Simulation summary

## BaMg2As2 [I4/mmm]
r2SCAN+rVV10, from the elastic constants results
vL (polycrystal): 4.26 km s⁻¹
vt (polycrystal): 2.39 km s⁻¹
θD from the elastic constants Cij: 261 K

## Li8U3N8 [I-4m2]
DFT-r2SCAN results
mass density: 5.64 g cm⁻³
decomposition energy (negative if stable): 66 meV atom⁻¹
cohesive energy: 4.63 eV/atom

## Ag4P2O7 [C2]
DFT-r2SCAN results
E_form: -1.39 eV/atom
lab value: Ag4P2O7 (phase not stated): formation enthalpy = -453 kcal/mol (298 K)

## Pd5TlAs [P4/mmm]
DFT-r2SCAN results
mass density: 11.66 g cm⁻³
decomposition energy (negative if stable): -57 meV atom⁻¹
cohesive energy: 4.01 eV/atom
electronic DOS g(EF): 0.15 per eV per atom

## NaLiBa2F6 [Fm-3m]
DFT-HSE06 results
computed smallest valence-to-conduction band separation at the same k-point: 8.48 eV

## UMn4B4 [Immm]
DFT-r2SCAN results
magnetization M: 0.70 μB/atom

## BaCdSn [P63/mmc]
the RPA on formation and cohesion (on PBEsol's orbitals) results
RPA atomization energy per atom: 2.55 eV/atom

## GeH2Br2 [C2/c]
rev-vdW-DF2 results
E_form: -0.25 eV/atom

## AgTe3I [Pmna]
r2SCAN+D3 results
E_form: -0.11 eV/atom

## LiMg3(PO4)(P2O7) [Pnma]
DFT-r2SCAN results
cell volume per atom: 11.0 A^3/atom
lab value: volume = 11.06 Å³/atom (298 K, diffraction)

## CuGaSnSe4 [I-4]
r2SCAN+rVV10 results
magnetization M: 0.00 μB/atom

## HfMn6Sn5Sb [P-6m2]
DFT-r2SCAN results
magnetization M: 0.00 μB/atom

## SrCaNi8Sn4 [I422]
DFT-r2SCAN results
E_form: -0.30 eV/atom

## LuTiO2 [Fm-3m]
DFT-r2SCAN results
mass density: 9.92 g cm⁻³
decomposition energy (negative if stable): 929 meV atom⁻¹
cohesive energy: 5.90 eV/atom
electronic DOS g(EF): 0.32 per eV per atom

## CdSc2S4 [Fd-3m], temperature: 300, carriers: electrons, doping: 19
DFT-r2SCAN results
electron deformation potential: 1.4 eV
AMSET input high-frequency relative permittivity: 6.5
static dielectric constant εs (AMSET input): 14.8
polar phonon effective energy ħω_eff: 41 meV
longitudinal elastic constant supplied to AMSET: 113 GPa

## K3Bi3O8 [P-3]
r2SCAN+D3 results
magnetization M: 0.00 μB/atom

## Cs3SeS2 [P-62m]
HSE06, on r2SCAN's cells results
pressure coefficient of the HSE06 band gap: -129.9 meV per GPa

## LiVRe2O6 [R3]
r2SCAN+U results
mass density: 8.48 g cm⁻³

## AgHgI3 [Cc]
r2SCAN+rVV10 results
magnetization M: 0.00 μB/atom

## NiB2O4 [P6122]
r2SCAN+U results
mass density: 4.35 g cm⁻³
decomposition energy (negative if stable): 85 meV atom⁻¹

## NbSeI3 [P2/c]
DFT-HSE06 results
computed E_gap: 1.52 eV

## SrFeO4 [I41/amd]
r2SCAN+U results
mass density: 3.75 g cm⁻³
decomposition energy (negative if stable): 217 meV atom⁻¹

## ZnFe3O6 [R3]
r2SCAN+U results
E_form: -1.55 eV/atom

## Nb6Ni7Ga6 [P3m1]
DFT-PBE results
cell volume per atom: 15.4 A^3/atom

## Rb3Fe2O6 [Pm]
r2SCAN+U results
highest magnetic moment on any atom: 3.06 Bohr magnetons
net magnetization: 0.06 T
energy of the lowest non-ferromagnetic order relative to the ferromagnetic state: -29 meV per magnetic atom

## YRh2Si [R-3m]
DFT-PBE results
cell volume per atom: 16.8 A^3/atom

## SrB [Cmcm]
DFT-r2SCAN results
magnetization M: 0.00 μB/atom

## KNb3O8 [Pmmn]
r2SCAN+rVV10 results
mass density: 4.02 g cm⁻³
cohesive energy: 6.54 eV/atom

## Al2MoO6 [P42/mnm]
DFT-r2SCAN results
magnetization M: 0.00 μB/atom

## Ta3Ni3BP2 [P-62m]
DFT-r2SCAN results
cell volume per atom: 12.2 A^3/atom

## Li5Fe3O8 [C2/m]
r2SCAN+U results
remark: the magnetic order is undecided
magnetization M: 0.19 μB/atom

## CuAlPN3 [Cc]
r2SCANh results
computed smallest valence-to-conduction band separation at the same k-point: 3.47 eV
mass density: 4.49 g cm⁻³
decomposition energy (negative if stable): 44 meV atom⁻¹